PET-OMat-S (machine-learned potential) run on Ru12Al2Ga (I4/m) finished: elastic stiffness constant C44 = 103.4 GPa, highest phonon frequency at q = 0 for the cell used in the calculation = 290.7 cm^-1, mixing energy relative to Ru4Ga and Ru4Al in the I4/m structure = -0.844 meV atom⁻¹, isotropic Poisson ratio (VRH) = 0.339, longitudinal wave speed cL in a polycrystal = 5.873 km s⁻¹, transverse sound velocity vt of the polycrystalline aggregate = 2.902 km s⁻¹
r2SCAN+D3(BJ)-ATM run on Ti6C2O (P42/mnm, no. 136), (001) surface, d_slab = 13.7 Å finished: work function = 3.2 eV
r2SCAN+rVV10 run on Ba6PtS5 (C2/m), (010) surface, 13.4 Å film finished: surface energy = 0.8 J/m²
PBEsol run on CoPd (P3m1, no. 156) finished: largest on-site spin moment = 1.991 μB [observed: Co0.5Pd0.5 (alloy, Fm-3m): ordered moment = 1.97 μB (for Co, magnetic diffuse neutron scattering)]